compound	symmetry	system	method	remark	result	lab value
α-cristobalite GeO2	P41212	-	PBEsol	-	ΔH_f -1.7 eV atom⁻¹	GeO2 (phase not stated): formation enthalpy = -580 kJ/mol (298 K)
HfZrMo4O16	C2	-	AM05	doubtful	harmonic average of the effective mass of holes over crystal directions 2.143 m_e	-
CuInNi₂Sn₄	P3̄m1, no. 164	-	PBEsol	-	min. optical phonon freq. at Γ (imag. as negative) 59.55 1/cm	-
Ag₄CuIn₃	P3m1, no. 156	-	vdW-DF3-opt1	-	near-Fermi-level density of states (DOS, window half-width ≈ 0.2 eV) 0.287 states/eV per atom	-
Ag₂Se₂SiTe₂Zn	C2, no. 5	-	PBEsol	doubtful: the gap is so narrow that the bands may be inverted	CBM effective mass 0.06 m_e	-
LaN₂OTa	Fmmm, no. 69	+0.75% (001) biaxial strain	HSE06	-	lattice parameter a 7.946 Å; unit-cell parameter b 8.062 Å; unit cell dimension c 8.208 Å; crystallographic density D_x 9.193 g/cc; average nearest-neighbor distance ⟨d_NN⟩ 2.147 Å; smallest first-neighbour distance of tantalum 2.044 Å	-
LiMnPd₂	Fm3̄m, no. 225	constrained to the MnPd₂Ga lattice	r2SCAN	-	computed bandgap energy 0.0 eV	-
C₁₀H₄F₂O₂S	Pnma, no. 62	pressurized to 3 GPa	HSE06+D3	-	CBM effective mass 2.07 m_e	-
alpha-MnO₄S	-	[010], [100] shear strain component = +4.5%	MACE-MPA-0 (machine-learned potential)	-	strain energy 1.934 meV per atom; σ_shear 1.070 GPa	-
KTaO3	Fd-3m	-	HSE06@PBE	-	computed min. direct gap 5.156 eV	KTaO3 (Pm-3m): smallest direct gap = 4.15 eV (295 K, spectroscopic ellipsometry)
Ca2ScNbO6	Fm-3m	on the lattice of Sr2ScNbO6	LAK	-	computed bandgap energy 3.2 eV	-
CaCo₂O₃	Cmmm, no. 65	-	PBEsol	-	ΔH_f -1.5 eV atom⁻¹	-